Calculated properties

CdI2-type silicon(IV) sulfide in P3̄m1, trigonal by PBEsol+D3(BJ) -> shear modulus (Hill average) 42.86 GPa, Young's modulus (Hill average) 103.1 GPa, elastic constant C11 223.6 GPa, elastic constant C12 46.25 GPa, elastic constant C13 13.16 GPa
Lu2C2N4O in C2/c, on the lattice of La2C2N4O by r2SCAN meta-GGA -> hole mass (harmonic mean over directions) 1.451 m_e
Pb₃Ge₂O₇ in R3̄c, rhombohedral by DFT (PBEsol) -> volume 17 Å³/atom
CoFeSi in Pnma, orthorhombic by DFT (PBEsol) -> lattice constant a 4.800 Å, lattice constant b 3.718 Å, lattice constant c 7.034 Å, density 7.559 g/cm³, mean distance to the nearest neighbour 2.308 Å, shortest distance from Co to its first shell of neighbours 2.283 Å; vs experimental value: a = 4.942, b = 3.776, c = 7.172 Å (powder, Guinier X-ray diffraction, on the paper's own axes)
YCr2AlO6 in R3 by HSE06 hybrid DFT -> calculated band gap 4.2 eV
ordered Mg₀.₄Cd₀.₄Zn₀.₂Se in Cm, monoclinic by MACE-MPA-0 (machine-learned potential) -> lowest optical phonon at the zone centre (negative if imaginary) 38.61 cm⁻¹
Ir₃FeMn₄ in I4/mmm, tetragonal by MACE-MPA-0 (machine-learned potential) -> volume 14 Å³/atom
CdLi₂SiS₂Se₂ in Fmm2, orthorhombic by r2SCAN meta-GGA -> onset of strong absorption (10 per μm) 3.555 eV, reflectance at 589 nm 17.16 %, refractive index at 589 nm 2.415, extinction coefficient at 589 nm 0.000, refractive index at 193 nm 2.344, extinction coefficient at 193 nm 1.319
Bi₂SiN₂O₂ in P3̄m1, trigonal by DFT-LDA (remark: without LO-TO splitting) -> highest zone-center phonon frequency 1244 cm-1
Ga₂NiHf₆ in P6̄2m, hexagonal, uniaxial strain ∥ [0001]: -0.5% by DFT (PBEsol) (remark: doubtful) -> energy relative to the unstrained cell 0.250 meV/atom
HgRuBa₂O₆ in Fm3̄m, cubic by PBEsol+SOC -> density of states within about 0.2 eV of the Fermi level 0.545 states/eV per atom, largest spin moment on one atom 1.225 μB, largest orbital moment on one atom, in size 0.106 μB
Pt₃PdCo₄ in Cm, monoclinic, +2.25% [100]/[010] shear strain by r2SCAN meta-GGA -> net magnetic moment 1.2 μB/atom
ScMn2Ga4 in I4/mmm by MACE-MPA-0 (machine-learned potential) -> formation energy -0.3 eV/atom
AlNi₂PtSc₄ in R3̄m, rhombohedral by MACE-MPA-0 (machine-learned potential) -> bulk modulus 98 GPa
Hg₃AuSr₄ in Pmm2, orthorhombic by r2SCAN meta-GGA -> calculated band gap 0.0 eV
dicobalt boride in I4/mcm, tetragonal, uniaxial strain ∥ [110]: -1% by optB86b-vdW -> density of states within about 0.2 eV of the Fermi level 1.044 states/eV per atom, spin polarisation near the Fermi level -49.02 %, largest spin moment on one atom 0.902 μB; vs experimental value: unstrained Co2B (tetragonal CuAl2-type, I4/mcm): ordered moment 0.8 μB (for Co)
AlNi₁₂P₃ in P4/mmm, tetragonal, biaxially strained by -0.8% in the (100) plane by HSE06 hybrid DFT -> density of states within about 0.4 eV of the Fermi level 0.393 states/eV per atom, energy relative to the unstrained cell 1.396 meV/atom, mean in-plane stress, positive in tension -2.626 GPa
Ir₄Mn₃ in I4/mmm, tetragonal by PBEsol+DMFT -> largest lasting moment of a d shell in the paramagnet 0.977 μB, largest instantaneous moment of a d shell 2.304 μB, mass enhancement of the quasiparticles 1.810
SrCa3Po4 in Pm-3m, +1% biaxial strain in the (110) plane by r2SCAN meta-GGA -> calculated band gap 1.8 eV
Ag₅PO₄Te in P4/nmm, tetragonal by AM05 -> volume 16 Å³/atom
anticotunnite dilithium oxide, [001] axis strained by +1.5%, remaining dimensions unchanged by PBEsol+D3(BJ) (remark: doubtful: the differences between the cells may be largely numerical noise or rounding) -> mean electron effective mass 0.75 m_e
CoPt₂W in Cmcm, orthorhombic, lattice fixed to that of WRh₂Co by HSE06 hybrid DFT -> calculated band gap 0.0 eV
Ni₇Mn in Fm3̄m, cubic, at 4 GPa by PBEsol+SOC -> net magnetic moment 0.9 μB/atom
Li₂TeCl₆ in P3̄1m, trigonal, uniaxial strain ∥ [11̄00]: +4.5% by r²SCAN+D3(BJ) -> volume 23 Å³/atom